Simulation summary

MnP-type FeAs (Pnma) by PBE+D2 => net magnetic moment μ 0.0 Bohr magnetons per atom
Nb<sub>2</sub>O<sub>5</sub> (Cmmm, orthorhombic), -1.2% uniaxial strain along [100] by GGA-PBE => cell volume per atom 14 Å3/atom [expt.: unstrained Nb2O5 (C2/c): volume = 11.91 Å³/atom (diffraction)]
NaAlTe<sub>2</sub> (I4/mcm, tetragonal) by HSE06@PBE => calculated band gap E<sub>g</sub> 1.9 eV
MoNi<sub>2</sub>Al (Fm-3m, cubic) by MACE-MPA-0 (machine-learned potential) (remark: without LO-TO splitting) => ω<sub>max</sub>(Γ) 265 cm⁻¹